{"compound": "rhombohedral SnGeSeTe", "space_group": "No. 160", "method": "DFT-HSE06", "calculated Eg (direct) [eV]": 0.653}
{"compound": "orthorhombic NaHCl2", "space_group": "No. 58", "system": "uniaxial [010] strain of +4.5%", "method": "DFT-HSE06", "calculated Eg (direct) [eV]": 6.801, "hole conductivity effective mass (directional harmonic mean) [m_e]": 1.465, "strain energy per atom [meV per atom]": 2.446, "tension-positive uniaxial stress [GPa]": 0.823}
{"compound": "C16H8F2N2Se2", "space_group": "P21/c", "method": "HSE06+D3(BJ)", "remark": "doubtful", "calculated Eg (direct) [eV]": 0.563}
{"compound": "triclinic C11H7AuIN", "space_group": "No. 2", "system": "P = 4 GPa", "method": "HSE06+D3(BJ)", "calculated Eg (direct) [eV]": 3.034}
{"compound": "monoclinic BaSnO3 (barium tin oxide)", "space_group": "No. 11", "method": "DFT (LDA)", "calculated Eg (direct) [eV]": 2.748, "expt.": "BaSnO3 (cubic perovskite, Pm-3m): smallest direct gap = 3.1 eV (single crystal, optical transmission)"}
{"compound": "Pb4H6Cl10Si4", "space_group": "P-1", "system": "at 1.5 GPa", "method": "DFT (LDA)", "calculated Eg (direct) [eV]": 1.814}
{"compound": "TlGaSSe", "space_group": "P3m1", "system": "+1.5% uniaxial strain along [1-100]", "method": "GLLB-SC", "calculated Eg (direct) [eV]": 0.731}
{"compound": "CdZn5Se4Te2", "space_group": "P31m", "system": "+1.6% biaxial strain in the (0001) plane, other dimensions held", "method": "DFT-HSE06", "calculated Eg (direct) [eV]": 1.805, "strain energy per atom [meV per atom]": 4.638, "⟨σ∥⟩ (tension positive) [GPa]": 1.949}
{"compound": "orthorhombic IrAsTe", "space_group": "No. 29", "method": "TASK", "calculated Eg (direct) [eV]": 1.779}
{"compound": "monoclinic C8H4Cl2O2", "space_group": "No. 15", "method": "DD-r2SCANH+SOC", "calculated Eg (direct) [eV]": 6.730}
{"compound": "LaFCl2", "space_group": "R3m", "system": "at 8 GPa", "method": "rev-vdW-DF2", "remark": "doubtful: two programs disagree under rev-vdW-DF2", "calculated Eg (direct) [eV]": 4.540}
{"compound": "tetragonal AuCd2GaS4 (gold cadmium gallium sulfide)", "space_group": "No. 121", "system": "in the AgCd2GaS4 lattice", "method": "DFT-r2SCAN", "calculated Eg (direct) [eV]": 0.741}
{"compound": "Ba2CdAs2", "space_group": "Ibam", "system": "+1.5% shear strain between [001] and [010]", "method": "DFT-r2SCAN", "calculated Eg (direct) [eV]": 1.156}
{"compound": "monoclinic Al2Ti2O7 (aluminum titanium oxide)", "space_group": "No. 15", "method": "DFT-HSE06", "calculated Eg (direct) [eV]": 5.453}
{"compound": "monoclinic Ag2CO3", "space_group": "No. 11", "system": "uniaxial [001] strain of +1%", "method": "DFT-HSE06", "calculated Eg (direct) [eV]": 2.835}
{"compound": "triclinic C10H12N2", "space_group": "No. 2", "method": "optB86b-vdW", "calculated Eg (direct) [eV]": 3.113}